Formula & Space group & System & measured & Method & Remark & Result \\
\hline
tetragonal EuPd2Si2 & P4/nmm & - & - & DFT (PBEsol) & - & B0 124 GPa \\
cubic SnO2 & Fd-3m & - & SnO2 (P42/mnm): volume = 11.92 Å³/atom (diffraction) & LAK & - & volume 15.0 Å³/atom \\
triclinic C30H15IN9 & P1 & - & - & vdW-DF2 & - & maximum atom-resolved spin moment 0.073 μ_B \\
CdBe4S2Se3 & Imm2 & - & - & r2SCAN0 & - & volume 17.8 Å³/atom \\
rhombohedral ordered Ga0.8Al0.2P & R3m & (0001) biaxial strain, ε = +0.8% & - & GFN1-xTB (tight binding) & - & volume 22.5 Å³/atom \\
monoclinic AlB2N3 & C2/m & under an applied pressure of 0.5 GPa & - & r2SCAN+rVV10 & - & length of lattice vector a 13.57 Å; unit cell dimension b 2.659 Å; c-axis length 8.059 Å; density 2.472 g/cc; mean NN distance 1.486 Å; shortest N–neighbor distance in the first coordination shell 1.409 Å \\
GdFeO3-type BiNiO3 & - & - & - & DFT (PBEsol) & - & volume 11.0 Å³/atom \\
tetragonal SrCuSF & P4/nmm & -2.4% [001] uniaxial strain & unstrained SrCuSF (P4/nmm): band gap = 3.1 eV & HSE06 hybrid DFT & - & computed energy gap 2.90 eV \\
trigonal AlGa5N5As & P3m1 & under an applied pressure of 6 GPa & - & r2SCAN+rVV10 & - & length of lattice vector a 3.243 Å; c-axis length 16.30 Å; density 5.824 g/cc; mean NN distance 1.955 Å; shortest Al–neighbor distance in the first coordination shell 1.852 Å; largest Al–ligand distance in the first coordination shell 1.852 Å \\
triclinic C4H12F4O2Te2Sn2 & P-1 & - & - & vdW-DF3-opt1 & - & electron band mass 0.93 mₑ \\
tetragonal Ta3B2 & P4/mbm & (110) biaxial strain, ε = -3% & - & MACE-MPA-0 (machine-learned potential) & - & volume 12.2 Å³/atom \\
tetragonal Hf2TaGe2 & P4/mbm & - & - & BEEF-vdW & - & volume 18.1 Å³/atom \\
orthorhombic Pt3PdNi4 & Pmm2 & - & - & optPBE-vdW & - & magnetic moment per atom 0.47 μ_B/atom \\
cubic WRuCo4 & F-43m & - & - & DFT (PBEsol) & doubtful & magnetic moment per atom 0.67 μ_B/atom \\
hexagonal Mn2Ni3Ge & P63/mmc & - & - & DFT-LDA & - & magnetic moment per atom 1.36 μ_B/atom \\
tetragonal BaCu2P2 & P4/nmm & (001) biaxial strain, ε = +3% & - & DFT (PBEsol) & - & volume 18.1 Å³/atom \\